Computed values

Formula  Symmetry  Case  Functional  Remark  Result  lab value
AuNiSn2  P3m1  -  r2SCAN meta-GGA  -  heat of formation -0.19 eV per atom  -
MoRuSe2Te2  P2/m  -  DFT-LDA  -  mean atomic volume 21.2 Å^3/atom  -
Ga2NAs  P3m1  +2% uniaxial strain along [11-20]  RPBE  -  density of electronic states g(E) within roughly 0.2 eV on either side of the Fermi level 0.131 states/eV per atom  -
PdTeSe  P3m1  +2% biaxial strain in the (11-20) plane, other dimensions held  r2SCAN meta-GGA  -  density of electronic states g(E) within roughly 0.2 eV on either side of the Fermi level 0.466 states/eV per atom  -
tetragonal Ge6 Pb5 Sn1  P4̄m2  -  r2SCAN meta-GGA  doubtful  density of electronic states g(E) within roughly 0.4 eV on either side of the Fermi level 0.143 states/eV per atom  -
monoclinic Hf1 N6 Ti1 Zr4  Pm  -  DFT (PBE)  -  density of electronic states g(E) within roughly 0.4 eV on either side of the Fermi level 0.346 states/eV per atom  -
tetragonal F4 Pb1 Sr1  P4/mmm  -  PBE+D3(BJ)  doubtful: it includes the strain energy of another functional's geometry  heat of formation -3.18 eV per atom  -
hexagonal B1 Ba3 O7 P1  P6₃mc  -  r2SCAN meta-GGA  -  mean atomic volume 16.2 Å^3/atom  -
rhombohedral ordered Ge₂.₅Si₀.₅C  R3m  (0001) biaxial strain, ε = +2%  DFT (PBEsol)  -  mean atomic volume 17.1 Å^3/atom  -
body-centered cubic tin  -  under an applied pressure of 0.5 GPa  DFT (PBE)  -  mean atomic volume 27.4 Å^3/atom  Sn (I41/amd) at ambient pressure: volume 27.06 Å³/atom (298 K, diffraction)
SbFeO3  R3c  -  HSEsol  -  net spin moment 0.00 Bohr magnetons per atom  -
rhombohedral Ga1 In1 O3  R3m  -  DFT (PBEsol)  without LO-TO splitting  highest optical phonon frequency at Γ 613 cm^-1  -
Zn4WO7  F-43m  +2% biaxial strain in the (111) plane  HSE06@PBE  -  theoretical minimum direct band gap 4.582 eV  -
clinoenstatite (MgSiO3)  P21/c  -1.6% biaxial strain in the (010) plane  r2SCAN meta-GGA  -  energy difference ΔE with respect to the unstrained lattice 4.414 meV/atom; mean in-plane normal stress in the tension-positive convention -4.350 GPa  -
BaPbHf2O6  P4/mmm  -0.8% biaxial strain in the (001) plane  PET-OMAD-S (machine-learned potential)  -  energy difference ΔE with respect to the unstrained lattice 2.170 meV/atom; mean in-plane normal stress in the tension-positive convention -3.134 GPa  -
cadmium iodide  -  atomically thin sheet, in-plane strain: +3%, biaxial  DFT (PBEsol)  -  me* 0.48 m0  -
triclinic ordered Cd₀.₇₅Zn₀.₂₅O  P1  -  DFT (PBE)  doubtful: the cells may differ in a second way, such as a distortion that only some of them made, so their differences needn't come from the stated change  volumetric mass density 7.388 g/cm^3; average nearest-neighbor distance 2.153 angstrom; lattice parameter a 5.767 angstrom; lattice parameter b 6.601 angstrom; c-axis lattice parameter 6.678 angstrom  -
Cd2SeTe  R3m  -  Stillinger-Weber (force field)  without LO-TO splitting  highest optical phonon frequency at Γ 242 cm^-1  -
rhombohedral Cu1 O2 Zn1  R3m  -  DFT (PBE)  -  volumetric mass density 5.539 g/cm^3; average nearest-neighbor distance 1.969 angstrom; lattice parameter a 3.236 angstrom; c-axis lattice parameter 15.96 angstrom; mean bond length between the Cu site and its 4 nearest neighbours 1.984 angstrom  -
orthorhombic Al1 B2 N2 P1  Imm2  (001) biaxial strain, ε = -1.2%  DFT (PBEsol)  -  longest Al–neighbour distance in the first coordination sphere 1.860 angstrom; strain component in the direction normal to (001) 0.384 %  -
tetragonal Ca1 Se2  I4/mmm  +2% uniaxial strain parallel to [001]  PBE+D3(BJ)  -  average strain perpendicular to the loading direction 0.009 %  -
orthorhombic indium borate  Pmmn  -  DFT (PBE)  -  me* 0.39 m0  -
rhombohedral Co1 N2 Zr1  R3̄m  -  DFT (PBE)  not the ground state  net spin moment 0.24 Bohr magnetons per atom  -
monoclinic Hf1 O6 Ru1 Sr2  C2/m  -  DFT (PBEsol)  -  mean atomic volume 12.7 Å^3/atom  -